Al2TeSe4 (I4/m) by DFT (PBEsol) → computed E<sub>gap</sub> 1.4 eV
B20 CoSi (P2<sub>1</sub>3, cubic), +3% strain along the [111] axis, no transverse cell relaxation by DFT (LDA) → computed E<sub>gap</sub> 0.0 eV
Lu<sub>2</sub>C<sub>3</sub>N<sub>6</sub> (R32, rhombohedral), +1.5% (10-10) biaxial strain by hybrid DFT (HSE06) → computed E<sub>gap</sub> 4.8 eV
calcium platinum tungsten oxide CaPtWO<sub>6</sub> (P312, trigonal) by HISS → computed E<sub>gap</sub> 4.4 eV
calcium zinc phosphide CaZn<sub>2</sub>P<sub>2</sub> (P-3m1, trigonal) by DD-PBE0 → computed E<sub>gap</sub> 1.4 eV
IrAgSn4 (P4/mmm) by HSEsol+SOC → computed E<sub>gap</sub> 0.0 eV
gadolinium aluminum oxide GdAlO<sub>3</sub> (R-3c, rhombohedral) by r2SCANh → computed E<sub>gap</sub> 6.3 eV [lab value: GdAlO3 (Pnma): optical gap 7.08 eV (host exciton energy)]
CdIn<sub>2</sub>GeAs<sub>4</sub> (I-42m, tetragonal) by hybrid DFT (HSE06) → computed E<sub>gap</sub> 0.4 eV
Al<sub>2</sub>NP (Pmn2<sub>1</sub>, orthorhombic), +2% (001) biaxial strain by hybrid DFT (HSE06) → computed E<sub>gap</sub> 1.0 eV
MgCd3Hg2S6 (P3m1), -0.8% uniaxial strain along [11-20] by hybrid DFT (HSE06) → computed E<sub>gap</sub> 1.3 eV
scandium cadmium aluminum oxide ScCd<sub>3</sub>AlO<sub>6</sub> (R3m, rhombohedral), pressurized to 8 GPa by r2SCANh → computed E<sub>gap</sub> 1.8 eV
PbCd3Se2S2 (C2) by DSH → computed E<sub>gap</sub> 2.5 eV